{"formula": "thallium bismuth disulfide", "sg": "R-3m, #166", "xc": "optB88-vdW", "a [Å]": 4.147, "lattice parameter c [Å]": 22.161, "lab value": "a = 4.104, c = 21.93 Å (X-ray diffraction)"}
{"formula": "orthorhombic Ag₈SiS₆", "xc": "vdW-DF-cx", "remark": "it relaxed far from the starting structure", "a [Å]": 14.892, "cell length b [Å]": 7.348, "lattice parameter c [Å]": 10.431, "lab value": "a = 15.058, b = 7.436, c = 10.541 Å (298 K, powder XRD, on the paper's own axes)"}
{"formula": "columbite nickel(II) niobate", "xc": "BLYP", "a [Å]": 14.255, "cell length b [Å]": 5.823, "lattice parameter c [Å]": 5.112, "lab value": "a = 14.032, b = 5.687, c = 5.033 Å (diffraction, on the paper's own axes)"}
{"formula": "Ho-Au compound HoAu₃", "sg": "Pmmn, #59", "xc": "revPBE", "a [Å]": 5.070, "cell length b [Å]": 6.242, "lattice parameter c [Å]": 5.171, "lab value": "a = 4.966, b = 6.06, c = 5.086 Å (diffraction, on the paper's own axes)"}
{"formula": "chromium gallium carbide", "sg": "P6₃/mmc, #194", "xc": "rVV10", "a [Å]": 2.896, "lattice parameter c [Å]": 12.560, "lab value": "a = 2.88, c = 12.61 Å"}
{"formula": "calcium zinc oxysulfide", "sg": "P6₃mc, #186", "xc": "r²SCAN0", "a [Å]": 3.748, "lattice parameter c [Å]": 11.324, "lab value": "a = 3.757 Å (hexagonal)"}
{"formula": "beta-cesium sulphate", "xc": "BEEF-vdW", "a [Å]": 8.560, "cell length b [Å]": 6.408, "lattice parameter c [Å]": 11.283, "lab value": "a = 6.26 Å (oP28, on the paper's own axes)"}
{"formula": "CeIn3", "sg": "Pm-3m", "xc": "DFT-r2SCAN", "a [Å]": 4.701, "lab value": "a = 4.68 Å (AuCu3 type)"}
{"formula": "Sr2CaWO6", "sg": "P21/c", "xc": "PBE0", "a [Å]": 5.751, "cell length b [Å]": 5.877, "lattice parameter c [Å]": 10.017, "β angle [deg]": 125.20, "lab value": "a = 5.77, b = 5.854 Å (powder X-ray diffraction, on the paper's own axes)"}
{"formula": "rock-salt BaS", "sg": "Fm-3m", "xc": "r²SCAN-L", "a [Å]": 6.397, "lab value": "a = 6.39 Å (rock salt)"}
{"formula": "C15 YIr₂", "xc": "MS2", "a [Å]": 7.500, "lab value": "a = 7.524 Å (C15 Cu2Mg type)"}
{"formula": "ammonium chloride phase III", "xc": "DFT-PBE", "a [Å]": 3.884}
{"formula": "perovskite potassium trifluorocobaltate(II)", "sg": "Pm-3m, #221", "xc": "vdW-DF3-opt2", "a [Å]": 4.053, "lab value": "a = 4.08 Å (perovskite, cubic or pseudocubic cell)"}
{"formula": "B2 titanium nickelide", "xc": "B3LYP", "a [Å]": 3.046, "lab value": "a = 3.01 Å (CsCl type)"}
{"formula": "CaFeSi2O6", "sg": "C2/c", "xc": "r²SCAN+rVV10", "a [Å]": 9.821, "cell length b [Å]": 8.942, "lattice parameter c [Å]": 5.212, "β angle [deg]": 104.14, "lab value": "a = 9.851, b = 9.021, c = 5.252 Å (powder XRD, on the paper's own axes)"}
{"formula": "gupeiite (triiron silicide)", "xc": "DFT-PBE", "a [Å]": 5.602, "lab value": "a = 5.608 Å (α1, DO3 type)"}
{"formula": "Cu2CdSiS4", "sg": "Pmn21", "xc": "RPBE", "a [Å]": 7.761, "cell length b [Å]": 6.595, "lattice parameter c [Å]": 6.360, "lab value": "a = 7.609, b = 6.481, c = 6.249 Å (single crystal, 296 K, single-crystal XRD, on the paper's own axes)"}
{"formula": "Heusler Ru2MnGa", "sg": "Fm-3m", "xc": "rVV10", "a [Å]": 6.025, "lab value": "a = 5.992 Å (L21, 298 K)"}
{"formula": "C40 NbSi2", "sg": "P6222", "xc": "MS2", "a [Å]": 4.788, "lattice parameter c [Å]": 6.568, "lab value": "a = 4.785, c = 6.576 Å (CrSi2 type (C40), X-ray diffraction)"}
{"formula": "RuO2", "sg": "Pa-3", "xc": "r²SCAN+D3", "a [Å]": 4.836, "lab value": "a = 4.859 Å (time-of-flight neutron powder diffraction)"}
{"formula": "Li-Al compound Li₃Al₂", "sg": "R-3m, #166", "xc": "revPBE+D3", "a [Å]": 4.312, "lattice parameter c [Å]": 13.521, "lab value": "a = 4.508, c = 14.259 Å"}
{"formula": "ruthenium vanadium silicide Ru₂VSi", "sg": "Fm-3m, #225", "xc": "optB88-vdW", "a [Å]": 5.938}
{"formula": "terbium scandate", "sg": "Pnma, #62", "xc": "RPBE", "a [Å]": 5.792, "cell length b [Å]": 8.092, "lattice parameter c [Å]": 5.514, "lab value": "a = 5.723 Å (Pbnm b, on the paper's own axes)"}
{"formula": "cadmium silicon diphosphide", "sg": "I-42d, #122", "xc": "rev-vdW-DF2", "a [Å]": 5.692, "lattice parameter c [Å]": 10.541, "lab value": "a = 5.678, c = 10.423 Å (tetragonal)"}
{"formula": "Cs2Hg6S7", "sg": "P42nm", "xc": "BEEF-vdW", "a [Å]": 14.496, "lattice parameter c [Å]": 4.301, "lab value": "a = 14.063, c = 4.189 Å (215 K, diffraction)"}
{"formula": "dwornikite (NiSO₄·H₂O)", "xc": "r²SCAN+D4", "a [Å]": 6.740, "cell length b [Å]": 7.630, "lattice parameter c [Å]": 7.358, "β angle [deg]": 117.18, "lab value": "a = 6.829, b = 7.605, c = 7.463 Å (monoclinic kieserite type (alpha), single crystal, 293 K, C2/c setting, single-crystal XRD, on the paper's own axes)"}
{"formula": "post-perovskite calcium iridate", "xc": "DFT-PBE", "a [Å]": 3.204, "cell length b [Å]": 9.865, "lattice parameter c [Å]": 7.338, "lab value": "a = 3.135, b = 9.877, c = 7.296 Å (100 K, diffraction, on the paper's own axes)"}
{"formula": "molybdite (molybdic anhydride)", "xc": "B3LYP", "remark": "it relaxed far from the starting structure", "a [Å]": 16.736, "cell length b [Å]": 3.671, "lattice parameter c [Å]": 3.940, "lab value": "a = 3.962, b = 13.86, c = 3.697 Å (alpha, orthorhombic layered, powder, Pbnm setting, diffraction, on the paper's own axes)"}
{"formula": "vanadium germanide V₅Ge₃", "sg": "I4/mcm, #140", "xc": "HSEsol", "a [Å]": 9.572, "lattice parameter c [Å]": 4.782, "lab value": "a = 9.566, c = 4.841 Å (polycrystal, powder X-ray diffraction)"}
{"formula": "antifluorite disodium telluride", "xc": "BLYP", "a [Å]": 7.415, "lab value": "a = 7.3 Å (diffraction)"}
{"formula": "BaPd(IO3)4", "sg": "P1", "xc": "MS2", "a [Å]": 5.853, "cell length b [Å]": 7.360, "lattice parameter c [Å]": 8.021, "angle between the b and c axes [deg]": 105.23, "β angle [deg]": 93.96, "lattice angle γ [deg]": 112.96}
{"formula": "lithium nitrate", "sg": "R-3c, #167", "xc": "r²SCAN+rVV10", "a [Å]": 4.648, "lattice parameter c [Å]": 14.774, "lab value": "a = 4.692, c = 15.22 Å"}